With TM, we obtain for ZnHgSe2 (space group P-4m2) (remark: doubtful: the gap is so narrow that the bands may be crossed or inverted) a calculated minimum direct band gap of 0.115 eV.
Calculations on cubic MgCo2 (space group Fd-3m, no. 227) (parallel magnetic moments) with LDA yield a magnetic moment per atom of 0.90 μB/atom.
With PBEsol, we obtain for tetragonal HfCoPdIn (space group P42/mmc, no. 131) a volume per atom of 16.0 Å³/atom.
With HSE06, we obtain for tetragonal Co2B (space group I4/mcm, no. 140) (biaxially strained by -1.2% in the (001) plane) a calculated E_gap of 0.00 eV. In the lab, unstrained Co2B (I4/mcm) shows a band gap of 0 eV (a metal, no gap).
With r2SCAN, we obtain for monoclinic Zn6SSe2Te3 (space group Pm, no. 6) (remark: doubtful: it includes the strain energy of another functional's geometry) a formation energy of -0.69 eV/atom.
With PET-OMAD-S (machine-learned potential), we obtain for TlPbBr3 (space group I4/mcm) a volume per atom of 36.6 Å³/atom.
With PET-OMat-S (machine-learned potential), we obtain for trigonal IrNi4Ag3 (space group P3m1, no. 156) a wavenumber of the lowest-lying optical phonon at the Brillouin zone centre (negative if imaginary) of 30.16 cm-1.
Calculations on tetragonal ZrGeO4 (space group I41/amd, no. 141) with DD-r²SCANH yield a calculated E_gap of 7.10 eV.
Calculations on orthorhombic C2H6Cl5TaTe (space group Cmc21, no. 36) with r²SCAN+D3(BJ) yield a volume per atom of 17.5 Å³/atom. Measurements on it find a volume of 17.25 Å³/atom (100 K, diffraction).
With PET-OMAD-S+D3(BJ) (machine-learned potential), we obtain for triclinic Y3LuS4Te2 (space group P-1, no. 2) (P-1 ordering, 36% unlike pairs) a formation energy of -1.88 eV/atom.
With PBEsol, we obtain for tetragonal MnFe3Ni12 (space group P4/mmm, no. 123) (uniaxial strain ε = +0.5% along [110]) a unit-cell parameter a of 3.504 Å, a c lattice constant of 13.93 Å, a crystal density of 8.994 g/cm^3, a mean nearest-neighbour distance of 2.458 Å, a shortest center-to-vertex distance in the Ni coordination polyhedron of 2.448 Å and a largest Ni–ligand distance in the first coordination shell of 2.496 Å.
Calculations on rhombohedral Tl6WO12 (space group R-3, no. 148) (sheared by +4.5% between the [11-20] and [0001] axes) with LDA yield a calculated minimum direct band gap of 0.257 eV.
With HSE06+D3, we obtain for orthorhombic SeO2 (space group Pmc21, no. 26) (biaxially strained by -1% in the (010) plane) a volume per atom of 14.6 Å³/atom. Measurements on unstrained SeO2 (P42/mbc) find a volume of 14.75 Å³/atom (286 K, diffraction).
Calculations on orthorhombic Sc4P2SbAsO16 (space group Immm, no. 71) (+2.4% axial strain along [010] at fixed cross-section) with PBEsol yield a calculated E_gap of 0.90 eV.
Calculations on trigonal W3TaS2Se4Te2 (space group P3m1, no. 156) with vdW-DF2 yield a density of electronic states g(E) within roughly 0.4 eV on either side of the Fermi level of 0.214 states/eV per atom.
With PBEsol, we obtain for monoclinic EuMg5 (space group C2/m, no. 12) a volume per atom of 25.0 Å³/atom. Measurements on EuMg5 (P63/mmc) find a volume of 28.07 Å³/atom (diffraction).
With MS2, we obtain for tetragonal Y3PdCd2 (space group P4/mmm, no. 123) a density of electronic states g(E) within roughly 0.2 eV on either side of the Fermi level of 0.737 states/eV per atom.
Calculations on tetragonal ordered Si0.125Ge0.875 (space group P-4m2, no. 115) (under an applied pressure of 4.5 GPa) with r2SCAN yield a volume per atom of 21.3 Å³/atom.
Calculations on rhombohedral ordered Cd0.5Zn2.5Ga2 (space group R-3m, no. 166) with HSE06 yield a calculated E_gap of 0.00 eV.
Calculations on FeCoSe (space group P-3m1) with HSE06+D3(BJ) yield a calculated E_gap of 0.00 eV.
Calculations on Lu2Pt3Pd3 (space group Pmmm) with SevenNet-l3i5 (machine-learned potential) yield a compression modulus of 161 GPa.
Calculations on ZrTe (space group P-6m2) with r2SCAN yield a unit-cell parameter a of 3.808 Å, a c lattice constant of 3.867 Å, a crystal density of 7.484 g/cm^3, a mean nearest-neighbour distance of 2.928 Å, a shortest center-to-vertex distance in the Zr coordination polyhedron of 2.928 Å and a largest Zr–ligand distance in the first coordination shell of 2.928 Å. In the lab, ZrTe (P-6m2) shows a = 3.76, c = 3.86 Å (diffraction).
Calculations on monoclinic ordered Hf0.5Ti0.5GeO4 (space group C2/m, no. 12) (using the HfSnGe2O8 cell parameters) with MACE-MPA-0 (machine-learned potential) yield a compression modulus of 163 GPa.
Calculations on triclinic C28H26Pb2 (space group P-1, no. 2) with SevenNet-0+D3(BJ) (machine-learned potential) yield a formation energy of 0.08 eV/atom.